Calculated properties

1. delta-tantalum mononitride, at a pressure of 2.5 GPa: DFT (PBEsol) volume 10.4 Å³ per atom [measured: TaN (P6/mmm) at ambient pressure: volume 11.31 Å³/atom (diffraction)]
2. Zr4VMo5Ir2 (Amm2), +2.4% shear deformation between [100] and [001]: PBEsol+DMFT largest lasting moment of a d shell in the paramagnet 0.191 μB, largest instantaneous moment of a d shell 1.872 μB, mass enhancement of the quasiparticles 1.083
3. ZrNb2ReS8 (P3m1), +4.5% shear deformation between [1-100] and [11-20]: vdW-DF2 density of states within about 0.4 eV of the Fermi level 0.582 states/eV per atom
4. NbMoNi2Co4 (Cmmm), same cell size and shape as NbMoIr2Co4: DFT (PBEsol) mean distance to the nearest neighbour 2.564 Å, mean distance from the Ni site to its 12 nearest neighbours 2.604 Å
5. Mg6MnAs2 (P-62m), P-62m order with 42% unlike pairs: mBEEF (remark: not the ground state; doubtful: it includes the strain energy of another functional's geometry) formation energy -0.19 eV per atom
6. CrRhPd6 (P4/mmm): r2SCAN meta-GGA (remark: not the ground state; doubtful) bulk modulus 180 GPa
7. A15 V3Sn (Pm-3n), -1.2% strain applied along the [111] axis: DFT (PBEsol) volume 14.7 Å³ per atom [measured: unstrained V3Sn (Pm-3n): volume 15.44 Å³/atom (diffraction)]
8. trichloroborane (BCl3) (P63/m), at a pressure of 8 GPa: r2SCAN+D3(BJ) bulk modulus 51 GPa
9. Al2SnN (P63/mmc): PET-MAD-S 1.6 (machine-learned potential) (remark: doubtful: it relaxed to a cell whose proportions differ from the given one's by over 8%) lowest optical phonon at the zone centre (negative if imaginary) 27.43 cm⁻¹
10. kesterite Cu2ZnGeTe4: DFT (PBEsol) formation energy -0.14 eV per atom
11. stannite-type Cu2CdGeTe4, +1% strain applied along the [001] axis: DFT (PBEsol) energy relative to the unstrained cell 0.300 meV/atom, uniaxial stress, positive in tension 0.370 GPa
12. Fe2NiAl3 (P4/mmm), same cell size and shape as Fe2IrAl3: PBEsol+DMFT computed band gap 0.00 eV
13. Li2SrGeSe4 (I-42m): LDA (VWN) computed smallest direct gap 1.196 eV
14. BaZrV2O8 (P-3m1): DFT (PBEsol) median energy of the optical transitions 6.756 eV
15. Mn6CO2 (P-31m), at a pressure of 10 GPa: DFT (PBEsol) volume 9.4 Å³ per atom
16. MgY3Rh3Zn2 (Amm2): HSE06 hybrid DFT computed band gap 0.00 eV